DFT results

Q: What does PBEsol give for L12 Fe<sub>3</sub>Pt [Pm-3m, #221]?
A: The atomic volume is 12 Å3/atom.
As measured, it has a volume of 12.97 Å³/atom (diffraction).

Task: estimate the HSE06 result for HfRuCoZn [F-43m, #216].
Answer: atomic volume 14 Å3/atom

Q: What does PBEsol give for Be<sub>2</sub>SnSiAs<sub>4</sub> [I-4, #82] (+1.6% biaxial strain in the (110) plane)?
A: The atomic volume is 21 Å3/atom.

Task: estimate the PBEsol result for Ba<sub>2</sub>SeH<sub>2</sub> [P-3m1, #164].
Answer: atomic volume 26 Å3/atom

Q: What does HSE06 give for Sr<sub>3</sub>Be<sub>3</sub>Sb<sub>2</sub>AsH<sub>3</sub> [R3, #146]?
A: The atomic volume is 18 Å3/atom.

Task: estimate the SCAN result for Ni2AuGa [P4/mmm].
Answer: atomic volume 13 Å3/atom

Task: estimate the r2SCAN+rVV10 result for ZrAuCu4 [F-43m].
Answer: atomic volume 14 Å3/atom

Q: What does PBEsol give for WRh<sub>3</sub> [P6<sub>3</sub>/mmc, #194]?
A: The atomic volume is 14 Å3/atom.
As measured, it has a volume of 14.00 Å³/atom (diffraction).